First-principles data

Task: estimate the r2SCAN result for TiAgAl$_2$ (space group P3m1).
Answer: mean atomic volume 16 Å3/atom

Q: What does PBE give for cubic Li$_2$S (uniaxial strain ∥ [111]: -2%)?
A: The mean atomic volume is 15 Å3/atom.
Experimentally, unstrained Li2S (Fm-3m) has a volume of 15.62 Å³/atom (diffraction).

Q: What does MACE-MPA-0 (machine-learned potential) give for TiSiC2 (space group R3m) (-0.75% biaxial strain in the (0001) plane)?
A: The mean atomic volume is 12 Å3/atom.

Q: What does r2SCAN give for Ti2CGe MAX phase (space group P63/mmc) (+2% biaxial strain in the (0001) plane)?
A: The mean atomic volume is 14 Å3/atom.

Q: What does LDA give for NaYS2 (space group R-3m)?
A: The mean atomic volume is 21 Å3/atom.
Experimentally, NaYS2 (R-3m) has a volume of 22.49 Å³/atom (302 K, diffraction).

Task: estimate the PET-OMAD-S (machine-learned potential) result for AlAs (uniaxial strain ∥ [001]: +1.6%).
Answer: mean atomic volume 23 Å3/atom
Experiment gives unstrained AlAs (F-43m) a volume of 22.67 Å³/atom (diffraction).

Q: What does LDA give for NaTl-type LiAl (at a pressure of 15 GPa)?
A: The mean atomic volume is 13 Å3/atom.

Q: What does LDA give for B2 MgAu?
A: The mean atomic volume is 17 Å3/atom.
In experiments on it, the volume is 17.48 Å³/atom (diffraction).